Q: What does r2SCAN0 give for hexagonal ordered In$_{0.5}$Ga$_{0.5}$S$_{0.5}$Se$_{0.5}$ (P-6m2, #187)?
A: The calculated minimum direct energy gap is 2.439 eV.

Q: What does HSE06@PBE give for MgZnO2 (R-3m) (+2.4% biaxial strain in the (0001) plane)?
A: The calculated minimum direct energy gap is 4.462 eV.
Experiment gives MgZnO2 (alloy, P63mc) a band gap of 4.5 eV (film).

Q: What does GW (G₀W₀@LDA) give for Janus SnSSe ((0001) biaxial strain, ε = +1.5%)?
A: The calculated minimum direct energy gap is 1.459 eV.

Task: estimate the DFT (PBEsol) result for monoclinic ordered Cd$_{0.5}$Zn$_{0.5}$Te (Cm, #8).
Answer: calculated minimum direct energy gap 0.855 eV

Task: estimate the HSE06 hybrid DFT result for Al4Sb3As (P-43m).
Answer: calculated minimum direct energy gap 1.555 eV

Q: What does PBE0@PBE give for 2H-GaP ((10-10) biaxial strain, ε = +0.8%)?
A: The calculated minimum direct energy gap is 2.682 eV.
Experiment gives GaP (P63mc) a band gap of 2.19 eV (nanostructure, film, 10 K, photoluminescence excitation).

Task: estimate the PW91 result for a two-dimensional crystal of GaTe.
Answer: calculated minimum direct energy gap 1.682 eV

Task: estimate the RPBE+D3 result for cubic perovskite CaCsF$_{3}$ (Pm-3m, #221).
Answer: calculated minimum direct energy gap 7.625 eV

Q: What does DFT (PBEsol) give for ScInN2 (C2/m)?
A: The calculated minimum direct energy gap is 1.401 eV.

Task: estimate the SCAN result for Ba3HfTi2O9 (Amm2) (+2.4% uniaxial strain along [001]).
Answer: calculated minimum direct energy gap 3.423 eV

Q: What does r2SCAN+D3(BJ) give for CuPt-ordered Ga2PAs (R3m)?
A: The calculated minimum direct energy gap is 1.532 eV.
When GaP0.5As0.5 (alloy, F-43m) is measured, the smallest direct gap is 2.04 eV (polycrystal, 1e+17 carriers per cm³, 300 K, electroreflectance).

Q: What does DFT (PBEsol) give for orthorhombic SnHf$_{3}$O$_{8}$ (Amm2, #38)?
A: The calculated minimum direct energy gap is 2.828 eV.

Task: estimate the HSE06 hybrid DFT result for litharge (PbO).
Answer: calculated minimum direct energy gap 3.222 eV
Measurements on it find a smallest direct gap of 2.84 eV (300 K, optical absorption).

Task: estimate the DFT-LDA result for tetragonal SnCaCl$_{4}$ (P4/nmm, #129).
Answer: calculated minimum direct energy gap 3.000 eV

Task: estimate the DFT (PBEsol) result for rhombohedral InAlGaScO$_{6}$ (R3, #146).
Answer: calculated minimum direct energy gap 3.331 eV

Task: estimate the r2SCAN meta-GGA result for HfZrO4 (P-4m2) (+1.6% biaxial strain in the (110) plane).
Answer: calculated minimum direct energy gap 4.823 eV

Q: What does HSE06@PBE give for monoclinic ordered Ga$_{0.75}$Al$_{0.25}$P (Cm, #8)?
A: The calculated minimum direct energy gap is 2.313 eV.

Task: estimate the HSE06 hybrid DFT result for a two-dimensional structure of BiGeSbTe4.
Answer: calculated minimum direct energy gap 0.798 eV

Task: estimate the HSE06@PBE result for hexagonal InTe (P6$_{3}$/mmc, #194) (-0.8% uniaxial strain parallel to [11-20]).
Answer: calculated minimum direct energy gap 0.894 eV
Experiment gives InTe (P63/mmc) a band gap of 1.8 eV (film, 2 layers, scanning tunnelling spectroscopy).

Q: What does HSE06 hybrid DFT give for monoclinic TiZr$_{2}$Pb$_{3}$O$_{9}$ (Pm, #6)?
A: The calculated minimum direct energy gap is 4.134 eV.

Q: What does optB86b-vdW give for Ga3AlAs4 (I-42m) (+0.5% biaxial strain in the (100) plane)?
A: The calculated minimum direct energy gap is 0.701 eV.
Measurements on Ga0.75Al0.25As (alloy, F-43m) find a band gap of 1.81 eV (film, 300 K, direct, reflectivity).

Q: What does r2SCAN meta-GGA give for RbAuSe (Cmcm)?
A: The calculated minimum direct energy gap is 2.250 eV.

Task: estimate the DFT (PBE) result for monoclinic In$_{3}$Sc$_{2}$YN$_{6}$ (C2/m, #12) ((010) biaxial strain, ε = +0.5%).
Answer: calculated minimum direct energy gap 2.089 eV

Task: estimate the PBE+D4 result for CdZn7Te8 (R3m) (-1% biaxial strain in the (0001) plane).
Answer: calculated minimum direct energy gap 0.882 eV

Q: What does DFT (PBE) give for a two-dimensional crystal of MoSeTe (+1% equibiaxial in-plane strain)?
A: The calculated minimum direct energy gap is 1.185 eV.

Task: estimate the PBE0@PBE result for Ca2H3PO6 (P-62m) (+1.2% uniaxial strain along [0001]).
Answer: calculated minimum direct energy gap 4.213 eV

Task: estimate the PBE0 result for AlLiBr4 (P-4m2).
Answer: calculated minimum direct energy gap 2.326 eV

Task: estimate the optB88-vdW result for rhombohedral ordered Sn$_{0.8}$Ge$_{0.2}$S$_{0.2}$Te$_{0.8}$ (R3m, #160) (+3% equibiaxial strain in (11-20), other strain components zero).
Answer: calculated minimum direct energy gap 0.535 eV

Q: What does vdW-DF-C09 give for trigonal GeSi$_{2}$ (P-3m1, #164) ((0001) biaxial strain, ε = -2.4%) (remark: doubtful: the gap is so narrow that the bands may be crossed or inverted)?
A: The calculated minimum direct energy gap is 1.087 eV.

Q: What does PBE0@PBE give for anti-Ruddlesden-Popper Ba$_{4}$Sb$_{2}$O (+3% uniaxial strain parallel to [110])?
A: The calculated minimum direct energy gap is 1.877 eV.

Q: What does GW (G₀W₀@PBE) give for ZnO?
A: The calculated minimum direct energy gap is 1.867 eV.
As measured, it has a band gap of 3.37 eV (300 K).

Q: What does PBE0@PBE give for cooperite (PtS) ((001) biaxial strain, ε = -0.75%)?
A: The calculated minimum direct energy gap is 2.390 eV.
Measurements on unstrained PtS (P42/mmc) find an optical gap of 0.8 eV (300 K, direct).